Computed values

Q: What does HSE06@PBE give for the (11-20) surface of In2AlP2As (#156) (8.3 Å thick)?
A: The calculated lowest direct bandgap is 2.006 eV.

Q: What does r2SCAN give for NiAs-type MgTe (#194)?
A: The calculated lowest direct bandgap is 2.733 eV.
As measured, MgTe (F-43m) has a band gap of 3.6 eV.

Q: What does PBE give for the (0 0 1) surface of InCl (#63) (9.0 Å thick)?
A: The calculated lowest direct bandgap is 2.065 eV.

Q: What does GLLB-SC give for a 2D slab of SnPtS2Se2 (#6) (N = 2 layers)?
A: The calculated lowest direct bandgap is 1.595 eV.

Task: estimate the r2SCAN+D3(BJ) result for a sheet of β-GaS (P63/mmc) (1 layer).
Answer: calculated lowest direct bandgap 3.194 eV
In the lab, bulk GaS (P63/mmc) shows a smallest direct gap of 3.05 eV.

Q: What does r2SCAN+D3(BJ) give for a 2D slab of Ga2SeS (#8) (1L)?
A: The calculated lowest direct bandgap is 2.703 eV.

Q: What does PBE give for CdSbS2Cl (Pnma)?
A: The calculated lowest direct bandgap is 1.666 eV.

Q: What does HSEsol give for the (0 0 1) surface of MgHfTiO5 (#12) (10.1 Å thick)?
A: The calculated lowest direct bandgap is 3.559 eV.

Task: estimate the PBE0@PBE result for the (1 1 0) surface of rock-salt CaSe (10.4 Å thick).
Answer: calculated lowest direct bandgap 3.519 eV
As measured, bulk CaSe (Fm-3m) has a smallest direct gap of 4.9 eV (at an unstated temperature).

Q: What does r2SCAN give for the (11-20) surface of BeZn2S3 (P3m1) (5.5 Å film)?
A: The calculated lowest direct bandgap is 3.109 eV.

Task: estimate the HSE06@PBE result for the (100) surface of HfSnO4 (Cmmm) (13.4 Å film).
Answer: calculated lowest direct bandgap 3.288 eV

Q: What does PBE0@PBE give for the (0 1 0) surface of PbZnS2 (#8) (7.6 Å thick) (remark: doubtful: the cells may differ in a second way, such as a distortion that only some of them made, so their differences needn't come from the stated change)?
A: The calculated lowest direct bandgap is 3.640 eV.

Task: estimate the HSE06@PBE result for the (11-20) surface of Cs2O (#166) (8.5 Å thick).
Answer: calculated lowest direct bandgap 1.904 eV
In experiments on bulk Cs2O (R-3m), the smallest direct gap is 2.2 eV (powder, 4.2 K, optical absorption).

Q: What does HSE06@PBE give for rhombohedral LaOF?
A: The calculated lowest direct bandgap is 6.499 eV.

Q: What does HSE06@PBE give for the (0001) surface of alpha-quartz SiO2 (P3221) (7.3 Å film)?
A: The calculated lowest direct bandgap is 5.583 eV.
When bulk SiO2 (P42/mnm) is measured, the optical gap is 8.75 eV (single crystal, 290 K, optical absorption threshold).

Q: What does HSE06@PBE give for a 2D slab of HfZrS4 (#12) (1L)?
A: The calculated lowest direct bandgap is 2.096 eV.

Q: What does HSE06@PBE give for a 2D slab of In2SeS (#160) (N = 4 layers)?
A: The calculated lowest direct bandgap is 1.346 eV.

Task: estimate the LDA result for a 2D slab of Sb4Se3Te3 (#8) (1L).
Answer: calculated lowest direct bandgap 0.929 eV

Q: What does LDA give for the (1 1 0) surface of ScAlN2 (#123) (10.7 Å thick)?
A: The calculated lowest direct bandgap is 1.187 eV.

Task: estimate the HSE06@PBE result for the (11-20) surface of GaBAs2 (#160) (11.2 Å thick).
Answer: calculated lowest direct bandgap 1.274 eV

Q: What does HSE06 give for the (11-20) surface of Al2PAs (R3m) (5.9 Å film)?
A: The calculated lowest direct bandgap is 0.939 eV.

Q: What does PBE+SOC give for CdCl2 (#166)?
A: The calculated lowest direct bandgap is 3.617 eV.
In experiments on CdCl2 (R-3m), the band gap is 6.4 eV (single crystal, near-normal-incidence reflectance).

Q: What does r2SCAN give for a 2D slab of InSbSeTe2 (#160) (N = 2 layers)?
A: The calculated lowest direct bandgap is 0.510 eV.

Task: estimate the PBE result for the (1 0 0) surface of FeAsS (#14) (15.6 Å thick) (remark: doubtful).
Answer: calculated lowest direct bandgap 0.289 eV
In experiments on bulk FeAsS (P21/c), the band gap is 0.78 eV.